Calculated properties

Ga2PAs (space group P3m1), +0.8% uniaxial strain along [0001] by HSE06@PBE → calculated band gap 1.6 eV [experiment: unstrained GaP0.5As0.5 (alloy, F-43m): band gap = 2.05 eV]
HfTiGe2O8 (space group I-4), on the lattice of HfZrGe2O8 by PBE → calculated band gap 2.5 eV
tetragonal PdBi<sub>2</sub>, +1.2% (001) biaxial strain by PBE+D3(BJ) → calculated band gap 0.0 eV [experiment: unstrained PdBi2 (β, I4/mmm): band gap = 0 eV (a metal, no gap)]
AgLuH<sub>2</sub>F<sub>2</sub> (space group R3m) by PBE0@PBE → calculated band gap 3.9 eV
RbCuTiN2 (space group P-4m2) by PBE → calculated band gap 0.8 eV
ordered AgCl<sub>0.75</sub>Br<sub>0.25</sub> (space group P4/mmm) by LDA → calculated band gap 0.0 eV
AlBaGeH (space group P3m1), uniaxial [0001] strain of -2.25% by GW (G0W0@PBE) → calculated band gap 0.9 eV
rutile GeO2 (space group P42/mnm), +0.5% biaxial strain in the (001) plane by PBE → calculated band gap 1.2 eV [experiment: unstrained GeO2 (rutile, P42/mnm): band gap = 4.68 eV (10 K, optical absorption)]
ZrS<sub>2</sub>, 2D form by GFN1-xTB (tight binding) → calculated band gap 1.1 eV
2H-SiC by HSE06@PBE → calculated band gap 3.2 eV [experiment: band gap = 3.2 eV (2H)]
CaCu5-type SrCu5 (space group P6/mmm) by WC → calculated band gap 0.0 eV
L12 Pt<sub>3</sub>Mn, spin-unpolarized by optB88-vdW → calculated band gap 0.0 eV
GaAlO3 (space group R32), -2% biaxial strain in the (0001) plane by HSE06@PBE → calculated band gap 6.2 eV [experiment: GaAlO3 (alloy, R-3c): band gap = 6.45 eV (film, XPS energy-loss onset)]
WCrN<sub>2</sub> (space group P-6m2) by LDA → calculated band gap 0.0 eV
HfSiO<sub>4</sub> (space group P-6m2) by GW (G0W0@PBE) → calculated band gap 7.0 eV [experiment: HfSiO4 (amorphous): band gap = 6.0 eV]
Pb<sub>2</sub>AsNbO<sub>6</sub> (space group Amm2), with the lattice vectors of Pb<sub>2</sub>SbNbO<sub>6</sub> by HSE06@PBE → calculated band gap 3.5 eV